Calculated properties

formula, space group, case, functional, remark, result, measured
beta-trilithium tantalate, C2/c, "Sn dopant on a Ta site, sublattice concentration 1/4", DFT-r2SCAN, -, calculated widest band gap in the vicinity of the Fermi level 4.568 eV; calculated HOMO-LUMO gap 0.000 eV, undoped Li3TaO4 (C2/c): smallest direct gap 4.85 eV (diffuse reflectance)
Sr3MnN3, P63/m, "S substituting for N, 1 in 12", MACE-MPA-0 (machine-learned potential), -, ΔE_sub -0.65 eV, -
antiperovskite Sc3InN, Pm-3m, -, HISS, -, N(E) within ~0.4 eV of EF 0.397 states/eV per atom, -
LaZnAs2, -, "(100) film, ~8 Å thick, indexed on the ordered crystal's axes", DFT-r2SCAN, -, N(E) within ~0.2 eV of EF 0.182 states/eV per atom, -
rhombohedral BaRhPd2Ga4(11-20), R-3m, film 4.2 angstroms in thickness, vdW-DF-cx, doubtful: it includes the strain energy of another functional's geometry, γ_surf 1.20 J/m^2, -
rhombohedral tetrapotassium cadmium hexachloride, R-3c, "neutral interstitial Li atom, 44-atom simulation cell", DD-RSH-CAM, doubtful, net spin magnetisation per cell 1 μ_B; largest local spin magnetic moment μ_spin 0.137 μ_B, -
hexagonal VNiP, P-62m, "As dopant on a P site (3-fold site), sublattice concentration 1/9", MGGAC, -, N(E) within ~0.4 eV of EF 0.846 states/eV per atom, -
cubic CaPtSi, P2_13, -, r2SCAN+SOC, doubtful: it includes the strain energy of another functional's geometry, formation energy per atom -1.06 eV per atom, -
monoclinic CdZn5O6, C2/m, "neutral native O interstitial, 24-atom simulation cell", DFT-PBEsol, -, calculated widest band gap in the vicinity of the Fermi level 0.314 eV; calculated HOMO-LUMO gap 0.314 eV, -
monoclinic Ga2SSeTe, Cm, "Bi dopant on a Se site, sublattice concentration 1/6", DFT-r2SCAN, -, calculated widest band gap in the vicinity of the Fermi level 0.810 eV; calculated HOMO-LUMO gap 0.000 eV, -
tetragonal Ti4MoCo3, P4/mmm, "Hf dopant on a Ti site (next to 4 Co, 4 Mo and 6 Ti), sublattice concentration 1/16", DFT-HSE06, -, N(E) within ~0.4 eV of EF 0.637 states/eV per atom, -
spinel Mg2VO4, -, "Pt dopant on a vanadium site, sublattice concentration 1/4", DFT-HSE06, -, N(E) within ~0.4 eV of EF 0.000 states/eV per atom; net spin magnetisation per cell 5 μ_B; largest local spin magnetic moment μ_spin 1.557 μ_B, -
hexagonal calcium nitride chloride(11-20), P6_3/mmc, film 9.0 angstroms in thickness, DFT-HSE06, -, ionisation energy 3.80 eV, -
monoclinic Sr2GeS4, P2_1/m, "Pb dopant on a Sr site (site 2 of 2), sublattice concentration 1/8", SCAN0, -, calculated widest band gap in the vicinity of the Fermi level 3.964 eV; calculated HOMO-LUMO gap 3.964 eV, -
rhombohedral Mg2IrInO6, R3, "Ru dopant on an Ir site, sublattice concentration 1/4", r2SCAN+rVV10, not the ground state, net spin magnetisation per cell 9 μ_B; largest local spin magnetic moment μ_spin 1.766 μ_B, -
Ti3Zn2Ga, Cmmm, "(100) surface, 4.0 Å film", DFT (LDA), -, N(E) within ~0.2 eV of EF 2.102 states/eV per atom, -
tetragonal ZrTa2WC4(100), I-4m2, film 8.9 angstroms in thickness, DFT-r2SCAN, -, mean NN distance 2.135 Å; slab thickness d between the centres of the outermost atoms 6.888 Å; separation of the closest pair of atoms 1.973 Å, -
orthorhombic La3Ir3Ga2, Cmcm, -, mBEEF, -, N(E) within ~0.4 eV of EF 0.629 states/eV per atom, -
rhombohedral Mg2Y3CrS8, R-3m, "P dopant on a S site (next to 1 Mg and 3 Y), sublattice concentration 1/16", r2SCAN+rVV10, -, net spin magnetisation per cell 7 μ_B; largest local spin magnetic moment μ_spin 2.953 μ_B, -
Rh2O3(II)-type iron sesquioxide(100), -, film 10.3 angstroms in thickness, DFT-r2SCAN, -, work function Φ 5.01 eV, "Fe2O3 (R-3c): work function 3.82 eV (Richardson constant A = 1.16e-2 A/cm2/K2, thermionic emission)"
tetragonal Ca2TiRh4As3, P-4m2, "neutral native Ca interstitial, 30-atom simulation cell, with respect to the elemental phases", DFT-PBEsol, -, defect formation enthalpy ΔHf 2.94 eV, -
monoclinic Ag10In3SnSb2, Pm, -, vdW-DF-cx, -, N(E) within ~0.4 eV of EF 0.325 states/eV per atom, -
tetragonal Mg4RhNi(100), I422, film 12.4 angstroms in thickness, DFT (LDA), -, work function Φ 3.62 eV, -
triclinic Si8Ge3Sn5, P1, "neutral Si vacancy defect (site 6 of 8), 32-atom simulation cell, with respect to the elemental phases", DFT-HSE06, doubtful: it includes the strain energy of another functional's geometry, defect formation enthalpy ΔHf 2.15 eV, -